Computed values

[PBEsol+SOC] YSb₂ in P4/nmm, No. 129: DOS within ~0.4 eV of EF = 0.563 states/eV per atom
[PBE0] GaAlN2 in Pca21: calculated bandgap = 5.10 eV
[DFT (r2SCAN)] Cu₂Ag₇ in P3̄1m, No. 162: atomic volume = 16.1 Å3/atom
[DFT (PBEsol)] Ca₅MgIr₂O₁₂ in P1, No. 1: E_form = -2.17 eV per atom
[PET-OMat-S (machine-learned potential)] Mn₄FePtNi₄ in P4mm, No. 99 (remark: doubtful: it relaxed to a cell whose proportions differ from the given one's by over 8%): E_form = -0.05 eV per atom
[DFT (PBEsol)] KNaPuCl₆ in Cm, No. 8, +1% isotropic strain within the (001) plane: atomic volume = 29.2 Å3/atom
[DFT (r2SCAN)] SrLa₂Pd₉ in R3̄m, No. 166, at 8 GPa: ΔV/V = -5.751 %
[hybrid DFT (HSE06)] Mo₇Ni in Im3̄m, No. 229: atomic volume = 14.9 Å3/atom
[DFT (PBEsol)] CsAuTe in Cmcm, No. 63: atomic volume = 41.4 Å3/atom; vs experiment: CsAuTe (Pmma): volume 39.55 Å³/atom (diffraction)
[DFT (r2SCAN)] Zr₂W₃TiC₆ in P4mm, No. 99: E_form = -0.40 eV per atom
[DFT (r2SCAN)] LuAl₂ in P6/mmm, No. 191: atomic volume = 19.5 Å3/atom
[DFT (r2SCAN)] MnFeCo₃Ni₃ in Cccm, No. 66, +1% isotropic strain within the (001) plane: cell length a = 6.959 Å, b lattice parameter = 7.297 Å, c-axis length = 7.076 Å, density = 8.571 g/cc, nearest-neighbor distance averaged over all atoms = 2.480 Å, min. Fe–1NN distance = 2.477 Å
[DFT (r2SCAN)] MgCd₃Ti₄Bi₄ in Amm2, No. 38 (remark: doubtful): DOS within ~0.4 eV of EF = 0.558 states/eV per atom
[DFT (PBEsol)] Fe₇Mo₆ in R3̄m, No. 166 (remark: doubtful): magnetic moment per atom = 0.25 μB per atom
[DFT (r2SCAN)] Ta₇Co in Pm3̄, No. 200, +0.75% isotropic strain within the (001) plane: density = 15.74 g/cc, nearest-neighbor distance averaged over all atoms = 2.641 Å, min. Co–1NN distance = 2.875 Å, distance from Co to its farthest first-shell neighbor = 2.906 Å, strain perpendicular to the (001) plane = -0.648 %
[rSCAN] HgAl₈ in I4/mmm, No. 139 (remark: doubtful): DOS within ~0.2 eV of EF = 0.298 states/eV per atom
[MACE-MPA-0 (machine-learned potential)] MoPd₄Ag in Pmmm, No. 47: atomic volume = 15.7 Å3/atom
[TM] MnGa₂PO₈ in Cmmm, No. 65: magnetic moment per atom = 0.19 μB per atom
[DFT (r2SCAN)] Ta₂IrGe₂ in P4/mbm, No. 127: E_form = -0.22 eV per atom
[r²SCAN+D3(BJ)] Ta₃ReS₈ in P6̄m2, No. 187: DOS within ~0.4 eV of EF = 0.581 states/eV per atom
[AM05] LiYRhSb in F4̄3m, No. 216: directionally averaged hole effective mass (harmonic mean) = 0.317 m_0, GH = 56.70 GPa, E_VRH = 144.4 GPa, elastic stiffness coefficient c11 = 161.8 GPa, elastic stiffness coefficient c12 = 78.05 GPa
[DFT (r2SCAN)] CeIr3B in Pm-3m, -1.6% biaxial strain in the (001) plane: magnetic moment per atom = 0.04 μB per atom
[MS0] Ag5Al2 in I4/mmm, at 5 GPa: DOS within ~0.2 eV of EF = 0.219 states/eV per atom
[DFT (r2SCAN)] Mg₂Cd₂HgTe₅ in Cm, No. 8, -1% isotropic strain within the (001) plane: directionally averaged hole effective mass (harmonic mean) = 0.288 m_0, strain energy per atom = 1.157 meV per atom, average in-plane stress (tensile positive) = -0.501 GPa
[DFT (PBEsol)] Ti₂MnPt₂CuMg₂ in P4̄m2, No. 115: elastic stiffness coefficient c33 = 212.4 GPa, elastic stiffness coefficient c44 = 89.93 GPa, VRH Poisson's ratio = 0.300, speed of sound (longitudinal, polycrystalline) = 5.182 km s⁻¹, vt (polycrystal) = 2.768 km s⁻¹, θD from the mean sound velocity = 378.4 K
[DFT (r2SCAN)] Cu₄ZnCdAl₂Te₈ in Amm2, No. 38, +0.5% isotropic strain within the (001) plane: distance from Cd to its farthest first-shell neighbor = 2.798 Å, strain perpendicular to the (001) plane = -0.687 %
[MACE-MPA-0 (machine-learned potential)] Mg₃Hg₃Se₅Te in P3m1, No. 156: lowest zone-center optical phonon frequency (negative if imaginary) = 16.81 cm-1
[HSEsol] monostrontium ruthenate (SrRuO₃) in P2₁/m, No. 11: K0 = 154 GPa; vs experiment: SrRuO3 (Pnma): bulk modulus 171.7 GPa (polycrystal, 97% dense, ultrasonic pulse-echo)
[GW (G0W0@r²SCAN)] Ge2SeTe in Cm: calculated minimum direct band gap = 0.881 eV
[HSE06+D3] tungsten(IV) selenide (WSe₂) in P6̄m2, No. 187, -1.5% isotropic strain within the (0001) plane: strain perpendicular to the (0001) plane = 0.513 %
[hybrid DFT (HSE06)] Ba₃ScPt₄ in P4/mmm, No. 123: E_form = -0.83 eV per atom
[DFT (r2SCAN)] Ti5Ru6Al in Immm: calculated bandgap = 0.00 eV